{"compound": "Ge2SiN4", "space_group": "No. 9", "system": "neutral nitrogen vacancy (site 3 of 4), 28 atoms per supercell", "method": "GGA-PBEsol", "largest on-site spin moment [μ_B]": 0.223}
{"compound": "H2MnO2", "space_group": "No. 12", "method": "rev-vdW-DF2", "largest on-site spin moment [μ_B]": 4.467, "experiment": "H2MnO2 (P-3m1): ordered moment 4.95 μB (powder, for Mn, low-temperature magnetic structure determination)"}
{"compound": "CdCl2-type NiCl2", "system": "isolated sheet, 1L nanosheet", "method": "LDA", "largest on-site spin moment [μ_B]": 1.391}
{"compound": "rhombohedral FeBiO3", "system": "neutral iron vacancy, 30 atoms per supercell", "method": "r²SCAN", "largest on-site spin moment [μ_B]": 3.748}
{"compound": "rhombohedral CrCl3", "method": "rVV10", "largest on-site spin moment [μ_B]": 2.637, "experiment": "ordered moment 2.86 μB (for Cr, at 5.5 K, by neutron diffraction, on a single crystal)"}
{"compound": "GaSr2SbO6", "space_group": "No. 127", "system": "neutral gallium vacancy, 40 atoms per supercell", "method": "r²SCAN", "largest on-site spin moment [μ_B]": 0.399}
{"compound": "Ir2Co", "space_group": "No. 15", "method": "r²SCAN", "remark": "doubtful", "largest on-site spin moment [μ_B]": 1.730}
{"compound": "NbTiO4", "space_group": "No. 119", "method": "GGA-PBE", "largest on-site spin moment [μ_B]": 0.452}
{"compound": "Cd3CoS4", "space_group": "Amm2", "method": "optB88-vdW", "largest on-site spin moment [μ_B]": 2.412}
{"compound": "TiMn2B6", "space_group": "R-3m", "method": "HSEsol", "largest on-site spin moment [μ_B]": 3.265}
{"compound": "NiSb2O4", "space_group": "P42/mbc", "method": "LDA", "remark": "not the ground state", "largest on-site spin moment [μ_B]": 1.512}
{"compound": "YTiAl2O6", "space_group": "R3", "method": "LDA", "largest on-site spin moment [μ_B]": 0.575}
{"compound": "CrZrHfN3", "space_group": "No. 156", "method": "HSE", "largest on-site spin moment [μ_B]": 2.228}
{"compound": "Fe2TeO6", "space_group": "No. 136", "method": "HSE", "remark": "not the ground state", "largest on-site spin moment [μ_B]": 2.603, "experiment": "ordered moment 4.2 μB (tetragonal, for Fe, neutron diffraction)"}
{"compound": "CrKS2", "space_group": "No. 166", "system": "(11-20)-oriented surface, 5.4 Å thick", "method": "LDA", "largest on-site spin moment [μ_B]": 3.033}
{"compound": "L12 Fe3Ge", "system": "(111)-oriented surface, 6.3 Å thick", "method": "GGA-PBE", "largest on-site spin moment [μ_B]": 2.344}
{"compound": "AlCo2O4", "space_group": "No. 74", "method": "GGA-PBE", "largest on-site spin moment [μ_B]": 2.443}
{"compound": "NaCrSe2", "system": "(11-20) film, about 8 Å thick (on the ordered crystal's own axes), with Ag for the outermost Na", "method": "GGA-PBE", "largest on-site spin moment [μ_B]": 2.859}
{"compound": "wolframite WNiO4", "method": "GGA-PBE", "largest on-site spin moment [μ_B]": 1.555, "experiment": "ordered moment 2.25 μB (single crystal, for Ni, single-crystal neutron diffraction)"}
{"compound": "LaCeTe6", "space_group": "No. 38", "method": "PBE+D3(BJ)", "largest on-site spin moment [μ_B]": 0.669}
{"compound": "MnS", "space_group": "R-3m", "method": "GGA-PBE", "largest on-site spin moment [μ_B]": 4.085, "experiment": "MnS (α, Fm-3m): ordered moment 5 μB (for Mn, 4.2 K)"}
{"compound": "wurtzite AlN", "system": "neutral nitrogen vacancy, 36 atoms per supercell", "method": "GGA-PBEsol", "largest on-site spin moment [μ_B]": 0.039}
{"compound": "CoBr2", "system": "sheet", "method": "MS2", "largest on-site spin moment [μ_B]": 2.510}
{"compound": "CoNa3F6", "space_group": "No. 225", "method": "PBE+U", "largest on-site spin moment [μ_B]": 3.232}
{"compound": "CrCsS2", "space_group": "No. 166", "system": "(11-20)-oriented surface, 7.3 Å thick", "method": "LDA", "largest on-site spin moment [μ_B]": 3.438}
{"compound": "cubic TiSrO3", "space_group": "No. 221", "system": "neutral hydrogen interstitial, 40 atoms per supercell", "method": "GGA-PBE", "remark": "doubtful", "largest on-site spin moment [μ_B]": 0.527}
{"compound": "FeCsS2", "space_group": "No. 44", "method": "PW91", "largest on-site spin moment [μ_B]": 2.804}
{"compound": "ReCoSr2O6", "space_group": "No. 87", "system": "(100)-oriented surface, 8.4 Å thick", "method": "GGA-PBE", "remark": "not the ground state", "largest on-site spin moment [μ_B]": 2.228}
{"compound": "IrCdSr3O6", "space_group": "No. 167", "method": "r²SCAN", "largest on-site spin moment [μ_B]": 0.429}
{"compound": "perovskite TiYO3", "method": "r2SCAN+rVV10", "largest on-site spin moment [μ_B]": 0.661, "experiment": "ordered moment 0.753 μB (for Ti, the component along the 7.6 Å axis, at 2 K, by neutron diffraction, on a powder)"}
{"compound": "Ni2ZnO4", "space_group": "No. 88", "method": "HSE", "largest on-site spin moment [μ_B]": 0.915}
{"compound": "MgCr2O4", "space_group": "I41/amd", "method": "PW91+U", "largest on-site spin moment [μ_B]": 2.941, "experiment": "ordered moment 1.63 μB (for Cr, neutron powder diffraction)"}